First-principles data

SnC7 in P-43m
functional: GFN1-xTB (tight binding)
stiffness matrix element C44: 232.8 GPa
polycrystalline Poisson's ratio ν (Hill average): 0.280
theoretical Vickers hardness (Hv, empirical model): 27.84 GPa
aggregate compressional wave velocity VP: 10.37 km s⁻¹
polycrystalline transverse sound velocity: 5.733 km s⁻¹
ΘD (elastic): 971.3 K

As₂In₃Sb in I4̄m2
functional: MACE-MPA-0 (machine-learned potential)
stiffness matrix element C44: 27.45 GPa
polycrystalline Poisson's ratio ν (Hill average): 0.324
theoretical Vickers hardness (Hv, empirical model): 2.825 GPa
aggregate compressional wave velocity VP: 3.667 km s⁻¹
polycrystalline transverse sound velocity: 1.869 km s⁻¹
ΘD (elastic): 196.7 K

Hg₂SeTe in P4̄m2
functional: GGA-PBE
remark: doubtful
stiffness matrix element C44: 15.35 GPa
polycrystalline Poisson's ratio ν (Hill average): 0.365
aggregate compressional wave velocity VP: 2.665 km s⁻¹
polycrystalline transverse sound velocity: 1.228 km s⁻¹
ΘD (elastic): 127.0 K

rock-salt LaS in Fm-3m
functional: GGA-PBE
stiffness matrix element C44: 23.98 GPa
polycrystalline Poisson's ratio ν (Hill average): 0.283
aggregate compressional wave velocity VP: 4.914 km s⁻¹
polycrystalline transverse sound velocity: 2.705 km s⁻¹
ΘD (elastic): 305.0 K
experiment: Debye temperature 276 K (NaCl type, calorimetric, from specific heat at helium temperatures)

Au₃Ga in Pm3̄m
functional: GGA-PBE
stiffness matrix element C44: 20.07 GPa
polycrystalline Poisson's ratio ν (Hill average): 0.448
aggregate compressional wave velocity VP: 3.017 km s⁻¹
polycrystalline transverse sound velocity: 0.927 km s⁻¹
ΘD (elastic): 120.3 K

body-centered cubic wolfram
functional: DFT-LDA
stiffness matrix element C44: 145.9 GPa
polycrystalline Poisson's ratio ν (Hill average): 0.301
aggregate compressional wave velocity VP: 5.293 km s⁻¹
polycrystalline transverse sound velocity: 2.822 km s⁻¹
ΘD (elastic): 377.3 K
experiment: C44 157 GPa (single crystal, 298 K), Poisson's ratio 0.284 (bcc), longitudinal speed of sound 5180 m/s, or 5.18 km/s (298 K, annealed), transverse speed of sound 2.88 km/s, Debye temperature 315 K (bcc, calorimetric)

Al₅As₃P₂ in R3m
functional: PET-OMat-S (machine-learned potential)
stiffness matrix element C44: 37.13 GPa
polycrystalline Poisson's ratio ν (Hill average): 0.257
theoretical Vickers hardness (Hv, empirical model): 6.337 GPa
aggregate compressional wave velocity VP: 6.414 km s⁻¹
polycrystalline transverse sound velocity: 3.667 km s⁻¹
ΘD (elastic): 430.1 K

MoTaC2 in P-3m1
functional: MACE-MPA-0 (machine-learned potential)
stiffness matrix element C44: 174.8 GPa
polycrystalline Poisson's ratio ν (Hill average): 0.310
aggregate compressional wave velocity VP: 7.530 km s⁻¹
polycrystalline transverse sound velocity: 3.948 km s⁻¹
ΘD (elastic): 590.2 K

GeMg₄O₈Si in P3m1
functional: SevenNet-0 (machine-learned potential)
stiffness matrix element C44: 61.98 GPa
polycrystalline Poisson's ratio ν (Hill average): 0.278
aggregate compressional wave velocity VP: 7.192 km s⁻¹
polycrystalline transverse sound velocity: 3.989 km s⁻¹
ΘD (elastic): 593.2 K

B2 potassium iodide
functional: r²SCAN
stiffness matrix element C44: 3.87 GPa
polycrystalline Poisson's ratio ν (Hill average): 0.291
experiment: KI (Fm-3m): Poisson's ratio 0.29 (polycrystal, 298 K)

PbGe7 in P3m1
functional: SevenNet-0 (machine-learned potential)
stiffness matrix element C44: 9.23 GPa

GaInSb₂ in P3m1
functional: GGA-PBEsol
remark: doubtful
stiffness matrix element C44: 19.57 GPa
polycrystalline Poisson's ratio ν (Hill average): 0.277
theoretical Vickers hardness (Hv, empirical model): 3.642 GPa
aggregate compressional wave velocity VP: 3.725 km s⁻¹
polycrystalline transverse sound velocity: 2.070 km s⁻¹
ΘD (elastic): 217.2 K

GaAl7 in P4/mmm
functional: PET-OMAD-S (machine-learned potential)
stiffness matrix element C44: 33.84 GPa

strontium magnesium tetrafluoride (SrMgF₄) in R3̄m
functional: GGA-PBEsol
stiffness matrix element C44: 54.13 GPa

GeS₃SeSn in P3m1
functional: PET-OMAD-S+D3(BJ) (machine-learned potential)
stiffness matrix element C44: 16.12 GPa

BiHSr₂ in P4/mmm
functional: GGA-PBE
remark: doubtful: differences from other cells or methods may come from unequal k-meshes, smearings or other settings
stiffness matrix element C44: 16.19 GPa
polycrystalline Poisson's ratio ν (Hill average): 0.206
aggregate compressional wave velocity VP: 3.377 km s⁻¹
polycrystalline transverse sound velocity: 2.056 km s⁻¹
ΘD (elastic): 213.2 K

GeS₂Se₆Sn₃ in P3̄m1
functional: PET-OMat-S+D3(BJ) (machine-learned potential)
stiffness matrix element C44: 6.64 GPa

Hf₃N₄Zr in R3̄m
functional: SevenNet-l3i5 (machine-learned potential)
stiffness matrix element C44: 147.3 GPa
polycrystalline Poisson's ratio ν (Hill average): 0.296
aggregate compressional wave velocity VP: 5.915 km s⁻¹
polycrystalline transverse sound velocity: 3.184 km s⁻¹
ΘD (elastic): 464.4 K

face-centered cubic elemental rhodium
functional: GGA-PBEsol
stiffness matrix element C44: 214.8 GPa
polycrystalline Poisson's ratio ν (Hill average): 0.251
aggregate compressional wave velocity VP: 6.488 km s⁻¹
polycrystalline transverse sound velocity: 3.741 km s⁻¹
ΘD (elastic): 519.4 K
experiment: C44 184 GPa (fcc, 300 K), Poisson's ratio 0.26 (fcc, 293 K), longitudinal speed of sound 6 km/s (polycrystal), transverse speed of sound 3.64 km/s (polycrystal), Debye temperature 480 K (compiled low-temperature limit)

K4PtNiH4 in P4/mmm
functional: GGA-PBEsol
stiffness matrix element C44: 7.44 GPa

HgLa₄Se₈Zn in I4̄
functional: PET-MAD-S 1.6 (machine-learned potential)
stiffness matrix element C44: 14.41 GPa

wurtzite indium mononitride
functional: GGA-PBE
remark: doubtful
stiffness matrix element C44: 45.09 GPa
polycrystalline Poisson's ratio ν (Hill average): 0.314
theoretical Vickers hardness (Hv, empirical model): 7.721 GPa
aggregate compressional wave velocity VP: 5.361 km s⁻¹
polycrystalline transverse sound velocity: 2.791 km s⁻¹
ΘD (elastic): 366.8 K
experiment: Vickers hardness 11.2 GPa, Debye temperature 660 K (calorimetric, fit over narrow temperature range, heat capacity Debye fit); InN (P63mc): C44 55 GPa (film, grazing-incidence inelastic x-ray scattering)

TaMoN2 in P-6m2
functional: PET-OMat-S (machine-learned potential)
stiffness matrix element C44: 160.9 GPa
polycrystalline Poisson's ratio ν (Hill average): 0.279
aggregate compressional wave velocity VP: 7.062 km s⁻¹
polycrystalline transverse sound velocity: 3.911 km s⁻¹
ΘD (elastic): 591.3 K

AlAsIn₂P₂ in P3m1
functional: MACE-MPA-0 (machine-learned potential)
stiffness matrix element C44: 23.63 GPa
polycrystalline Poisson's ratio ν (Hill average): 0.319
theoretical Vickers hardness (Hv, empirical model): 4.220 GPa
aggregate compressional wave velocity VP: 4.962 km s⁻¹
polycrystalline transverse sound velocity: 2.556 km s⁻¹
ΘD (elastic): 289.6 K

MgCu2HfTe4 in I-4
functional: PET-MAD-S 1.6 (machine-learned potential)
stiffness matrix element C44: 15.72 GPa
polycrystalline Poisson's ratio ν (Hill average): 0.399
aggregate compressional wave velocity VP: 3.275 km s⁻¹
polycrystalline transverse sound velocity: 1.344 km s⁻¹
ΘD (elastic): 146.1 K

rock-salt scandium monosulphide in Fm3̄m
functional: r²SCAN
stiffness matrix element C44: 39.48 GPa
polycrystalline Poisson's ratio ν (Hill average): 0.260
aggregate compressional wave velocity VP: 7.210 km s⁻¹
polycrystalline transverse sound velocity: 4.104 km s⁻¹
ΘD (elastic): 521.5 K

InN₃ScY in P3m1
functional: PET-OMAD-S (machine-learned potential)
stiffness matrix element C44: 80.37 GPa
polycrystalline Poisson's ratio ν (Hill average): 0.266
aggregate compressional wave velocity VP: 6.943 km s⁻¹
polycrystalline transverse sound velocity: 3.921 km s⁻¹
ΘD (elastic): 557.5 K

Ba2Co2OS2F2 in I4/mmm
functional: PET-OMat-S (machine-learned potential)
stiffness matrix element C44: 32.04 GPa

CdO₂STi in P4/mmm
functional: MACE-MPA-0 (machine-learned potential)
stiffness matrix element C44: 25.71 GPa
polycrystalline Poisson's ratio ν (Hill average): 0.291
aggregate compressional wave velocity VP: 6.193 km s⁻¹
polycrystalline transverse sound velocity: 3.364 km s⁻¹
ΘD (elastic): 454.5 K

MoNb in Pm3̄m
functional: GGA-PBE
stiffness matrix element C44: 60.88 GPa
polycrystalline Poisson's ratio ν (Hill average): 0.334
aggregate compressional wave velocity VP: 5.892 km s⁻¹
polycrystalline transverse sound velocity: 2.939 km s⁻¹
ΘD (elastic): 383.0 K
experiment: Nb0.5Mo0.5 (alloy, bcc, Im-3m): Debye temperature 380 K (calorimetric)

HgTe₂Zn in P4/mmm
functional: MACE-MPA-0 (machine-learned potential)
stiffness matrix element C44: 14.70 GPa
polycrystalline Poisson's ratio ν (Hill average): 0.341
aggregate compressional wave velocity VP: 2.917 km s⁻¹
polycrystalline transverse sound velocity: 1.433 km s⁻¹
ΘD (elastic): 159.4 K

wurtzite ZnSe in P63mc
functional: MACE-MPA-0 (machine-learned potential)
stiffness matrix element C44: 22.21 GPa